{"formula": "Pb2ZrTiO6", "sg": "R3m", "xc": "B3LYP", "calculated min. direct gap [eV]": 4.330}
{"formula": "HfSnS2Se2", "sg": "Pm", "xc": "HSEsol", "remark": "doubtful: the gap is so narrow that the bands may be crossed or inverted", "calculated min. direct gap [eV]": 1.046}
{"formula": "SnGeO2", "sg": "P4/nmm", "case": "+1.5% biaxial strain in the (001) plane", "xc": "HSE06@PBE", "calculated min. direct gap [eV]": 2.608}
{"formula": "Sc3InN4", "sg": "Cmmm", "xc": "WC", "calculated min. direct gap [eV]": 0.712}
{"formula": "Ba2ZrS4", "sg": "I4/mmm", "case": "-1% biaxial strain in the (001) plane", "xc": "HSE06@PBE", "calculated min. direct gap [eV]": 1.724}
{"formula": "ScInN2", "sg": "R-3m", "case": "+1.5% uniaxial strain along [0001]", "xc": "DFT-PBE", "calculated min. direct gap [eV]": 2.147}
{"formula": "AlIn2N3", "sg": "P-3m1", "xc": "LAK", "calculated min. direct gap [eV]": 1.805}
{"formula": "wurtzite GaAs", "xc": "GW (G0W0 from PBE)", "calculated min. direct gap [eV]": 0.584, "measured": "GaAs (zincblende, F-43m): band gap = 1.43 eV"}
{"formula": "SnGe4SeTe4", "sg": "R3m", "case": "+1.5% uniaxial strain along [0001], other dimensions held", "xc": "DFT-PBE", "calculated min. direct gap [eV]": 0.545}
{"formula": "SrHfMoO6", "sg": "F-43m", "xc": "PBE0@PBE", "calculated min. direct gap [eV]": 3.779}
{"formula": "InGaAl3As5", "sg": "Imm2", "xc": "revPBE+D3(BJ)", "calculated min. direct gap [eV]": 1.033}
{"formula": "BeAu4O6", "sg": "R-3m", "xc": "RPBE+D3", "calculated min. direct gap [eV]": 0.570}
{"formula": "InGa3Al2N6", "sg": "R3", "case": "-3% biaxial strain in the (0001) plane", "xc": "HSE06@PBE", "calculated min. direct gap [eV]": 3.477}
{"formula": "α-cristobalite SiO2", "case": "+2.4% biaxial strain in the (001) plane", "xc": "HSE06@PBE", "calculated min. direct gap [eV]": 7.202, "measured": "unstrained SiO2 (P42/mnm): optical gap = 8.75 eV (single crystal, 290 K, optical absorption threshold)"}
{"formula": "Sc3GaN4", "sg": "P4/mmm", "case": "+1.2% shear strain between [100] and [001]", "xc": "MS2", "calculated min. direct gap [eV]": 0.556}
{"formula": "ScB6N7", "sg": "Fmm2", "case": "on the lattice of AlB6N7", "xc": "r2SCAN+D3(BJ)", "calculated min. direct gap [eV]": 2.602}